Simulation summary

| compound | space group | case | observed | method | remark | result |
|---|---|---|---|---|---|---|
| AlLiS4Si | I-4 | - | - | MS0 | - | electron band mass 0.51 mₑ |
| CaLa2TiO6 | R-3 | - | - | AM05 | - | theoretical band gap 3.30 eV |
| ordered Cd0.125Hg0.875Te | R3m | - | - | DFT-PBEsol | - | E_f -0.17 eV per atom |
| CSiZr2 | P6_3/mmc | - | - | DFT-PBEsol | - | E_f -0.86 eV per atom |
| AsIr2LaSi | I4mm | - | - | DFT (r2SCAN) | - | V/N 18.0 Å3/atom |
| Se8TaW3 | Pmm2 | - | - | GFN1-xTB (tight binding) | - | V/N 18.5 Å3/atom |
| C10H2Cl2O2S2 | C2/c | - | - | r²SCAN+rVV10 | - | reciprocal of the direction-averaged inverse hole effective mass 1.682 mₑ |
| SrAu4Sn | F-43m | - | - | RPA@r²SCAN | - | E_f -0.40 eV per atom |
| Sn2Zr | I4_1/amd | - | - | MS-PBEl | - | density of states within about 0.4 eV of the Fermi energy 0.416 states/eV per atom |
| Ge3In4PbTe4 | Pm | +2.25% biaxial strain in the (001) plane | - | PET-OMat-S+D3(BJ) (machine-learned potential) | - | V/N 33.7 Å3/atom |
| ScB6As7 | R3 | - | - | DFT (r2SCAN) | - | elastic Debye temperature θD 462.3 K |
| C4H12Br2CuN20 | P4nc | on the lattice of C4H12Cl2CuN20 | - | r²SCAN-L | - | maximum local spin moment 0.637 μB |
| lanthanum scandate | P3m1 | - | - | DFT (r2SCAN) | - | reciprocal of the direction-averaged inverse hole effective mass 1.984 mₑ |
| BaAuZn2Si | I4mm | - | - | DFT-PBEsol | - | lowest ω_opt(Γ) (< 0 if imaginary) 80.92 cm^-1 |
| Co3Ru2 | P4/mmm | - | - | BEEF-vdW | doubtful | E_f 0.16 eV per atom |
| Hf2Ti2MoIr3 | I-4m2 | - | - | PET-MAD-S 1.6 (machine-learned potential) | - | isotropic shear modulus μ (Hill approximation) 75.39 GPa; modulus of elasticity (Hill average) 199.9 GPa; elastic constant C11 294.8 GPa; elastic constant C12 132.1 GPa; elastic constant C13 141.5 GPa; elastic constant C33 299.2 GPa |
| Al3Cu5Ru4 | P3m1 | - | - | DFT (r2SCAN) | - | density 8.643 g/cc; avg. NN distance rNN 2.495 Å; lattice parameter a 4.165 Å; unit-cell edge length c 10.27 Å; mean first-shell distance ⟨R⟩ for the Ru site 2.713 Å |
| AsBa2GaPd6 | R-3m | -1.5% uniaxial strain along [0001] | - | r²SCAN+rVV10 | - | strain energy 1.113 meV per atom; uniaxial stress σ (positive in tension) -1.059 GPa |
| FeNaP | P4/nmm | - | - | r²SCAN-L | - | density of states within about 0.2 eV of the Fermi energy 0.403 states/eV per atom |
| Co2NiSn | P4/mmm | - | - | hybrid DFT (HSE06) | without LO-TO splitting | highest optical phonon frequency at Γ 255 cm^-1 |
| O4SbTa | Cmc2_1 | - | - | BEEF-vdW | - | electron band mass 0.83 mₑ |
| HfMgN2 | P3m1 | -1.5% biaxial strain in the (11-20) plane | - | DFT (LDA) | - | theoretical band gap 2.30 eV |
| lead metastannate | R-3c | - | PbSnO3 (Fd-3m): band gap = 2.8 eV (powder, UV-vis diffuse reflectance) | hybrid DFT (HSE06) | - | theoretical band gap 2.97 eV |
| HfS6SnTi | R-3 | +2.25% uniaxial strain along [11-20], other dimensions held | - | HSE06+D3 | - | avg. NN distance rNN 2.488 Å; shortest S nearest-neighbour distance 2.419 Å; longest S–neighbour distance in the first coordination sphere 2.591 Å |